Computed values

beta-beryllium oxide (-3% uniaxial strain along [100]) was studied in HSE06+BSE, where its exciton binding energy (lowest direct state) equals 0.687 eV, its energy of the lowest optically active exciton equals 8.592 eV and its RI at 589 nm (incl. excitons) equals 1.754. When unstrained BeO (bromellite (wurtzite type), P63mc) is measured, the refractive index is 1.719 (at 589 nm). When unstrained BeO (wurtzite, P63mc) is measured, the exciton binding energy is 175 meV.
C<sub>2</sub>HgN<sub>2</sub>O<sub>2</sub> (C2/m) was studied in HSE06+BSE, where its exciton binding energy (lowest direct state) equals 1.524 eV.
KTlCdSnS4 (I222) was studied in HSE06+BSE, where its exciton binding energy (lowest direct state) equals 0.424 eV, its energy of the lowest optically active exciton equals 3.079 eV and its RI at 589 nm (incl. excitons) equals 2.751.
Cs<sub>2</sub>NaSbO<sub>4</sub> (I-4) (at 0.5 GPa) was studied in HSE06+BSE, where its exciton binding energy (lowest direct state) equals 1.402 eV, its energy of the lowest optically active exciton equals 3.776 eV and its RI at 589 nm (incl. excitons) equals 1.846.
Zn3V2O8 (R-3m) was studied in HSE06+BSE, where its exciton binding energy (lowest direct state) equals 0.972 eV, its energy of the lowest optically active exciton equals 3.677 eV and its RI at 589 nm (incl. excitons) equals 2.195.
PF3 (Ama2) (at 8 GPa) was studied in G0W0+BSE, where its exciton binding energy (lowest direct state) equals 1.919 eV, its energy of the lowest optically active exciton equals 7.803 eV and its RI at 589 nm (incl. excitons) equals 1.555.
AuAlS<sub>2</sub> (P4<sub>2</sub>/m) was studied in HSE06+BSE, where its exciton binding energy (lowest direct state) equals 0.852 eV, its energy of the lowest optically active exciton equals 4.234 eV and its RI at 589 nm (incl. excitons) equals 2.257.
Kr (P63/mmc) (at 1 GPa) was studied in HSE06+BSE, where its exciton binding energy (lowest direct state) equals 1.467 eV, its energy of the lowest optically active exciton equals 7.286 eV and its RI at 589 nm (incl. excitons) equals 1.577. In experiments on Kr (solid, Fm-3m), the exciton binding energy is 1.53 eV (depends on the exciton model applied). In experiments on Kr (solid, Fm-3m) at ambient pressure, the refractive index is 1.367 (at 589 nm, 67 K).
silicon tetrachloride (I-43m) (at 0.5 GPa) was studied in G0W0+BSE, where its exciton binding energy (lowest direct state) equals 2.770 eV, its energy of the lowest optically active exciton equals 7.915 eV and its RI at 589 nm (incl. excitons) equals 1.568.
Within HSE06+BSE, tin dioxide (P2<sub>1</sub>) is found to have an exciton binding energy (lowest direct state) of 0.938 eV, an energy of the lowest optically active exciton of 2.779 eV and a RI at 589 nm (incl. excitons) of 1.982. In experiments on SnO2 (P42/mnm), the exciton binding is 0.03 eV (from the exciton spectra) and the refractive index is 2.1.
Within HSE06+BSE, C<sub>6</sub>H<sub>10</sub>N<sub>4</sub>O (P-1) (at 1 GPa) is found to have an exciton binding energy (lowest direct state) of 2.748 eV and an energy of the lowest optically active exciton of 3.708 eV.
Within HSE06+BSE, AgSnGaF<sub>6</sub> (P3) (+1.5% biaxial strain in the (0001) plane, other dimensions held) is found to have an exciton binding energy (lowest direct state) of 2.226 eV, an energy of the lowest optically active exciton of 4.461 eV and a RI at 589 nm (incl. excitons) of 1.895.
Within HSE06+BSE, T-yttrium niobate (+2% biaxial strain in the (001) plane) is found to have an exciton binding energy (lowest direct state) of 0.921 eV, an energy of the lowest optically active exciton of 4.792 eV, an optical absorption threshold at 10 per micron of 4.982 eV, a reflectance at 589 nm of 14.04 % and a n at 589 nm of 2.199.
cubic perovskite KYbF<sub>3</sub> was studied in HSE06+BSE, where its exciton binding energy (lowest direct state) equals 1.325 eV, its energy of the lowest optically active exciton equals 7.183 eV, its optical absorption threshold at 10 per micron equals 6.988 eV, its reflectance at 589 nm equals 4.152 %, its n at 589 nm equals 1.512 and its n at 193 nm equals 1.788.
CH<sub>6</sub>N<sub>3</sub>O<sub>4</sub>Re (P-1) (at 4 GPa) was studied in HSE06+BSE, where its exciton binding energy (lowest direct state) equals 1.531 eV, its reflectance at 589 nm equals 9.659 % and its n at 589 nm equals 1.902.
Within HSE06+BSE, SrO2 (I4/mmm) (at 12 GPa) is found to have an exciton binding energy (lowest direct state) of 1.218 eV and a RI at 589 nm (incl. excitons) of 1.905.
Within HSE06+BSE, TlHF<sub>2</sub> (P6<sub>3</sub>/mmc) is found to have an exciton binding energy (lowest direct state) of 1.283 eV, an energy of the lowest optically active exciton of 4.288 eV and a RI at 589 nm (incl. excitons) of 1.760.
trigonal lithium hexafluorozirconate was studied in G0W0+BSE, where its exciton binding energy (lowest direct state) equals 3.247 eV, its energy of the lowest optically active exciton equals 8.514 eV and its RI at 589 nm (incl. excitons) equals 1.521.
KYO<sub>2</sub> (P6<sub>3</sub>/mmc) (at 10 GPa) was studied in HSE06+BSE, where its exciton binding energy (lowest direct state) equals 0.662 eV, its energy of the lowest optically active exciton equals 5.344 eV and its RI at 589 nm (incl. excitons) equals 1.985.
Within HSE06+BSE, ScCsSe2O8 (P-3m1) is found to have an exciton binding energy (lowest direct state) of 1.982 eV, a reflectance at 589 nm of 7.526 % and a n at 589 nm of 1.756.
Within HSE06+BSE, A-gadolinium oxide (+1.5% biaxial strain in the (10-10) plane, other dimensions held) (remark: doubtful) is found to have an exciton binding energy (lowest direct state) of 0.777 eV.
Within HSE06+BSE, Mg3P2O8 (Cmce) (+1% biaxial strain in the (001) plane) is found to have an exciton binding energy (lowest direct state) of 0.884 eV and a RI at 589 nm (incl. excitons) of 1.706. Experimentally, unstrained Mg3P2O8 (farringtonite, P21/c) has a refractive index of 1.54 (at 589 nm, least principal value).
lithium tetrachlorogallate (I-4) (at 1 GPa) was studied in HSE06+BSE, where its exciton binding energy (lowest direct state) equals 1.724 eV, its energy of the lowest optically active exciton equals 4.585 eV and its RI at 589 nm (incl. excitons) equals 1.810.
Within HSE06+BSE, C<sub>7</sub>H<sub>3</sub>F<sub>2</sub>As (P2<sub>1</sub>/m) (at 4 GPa) is found to have an exciton binding energy (lowest direct state) of 0.980 eV and an energy of the lowest optically active exciton of 2.217 eV.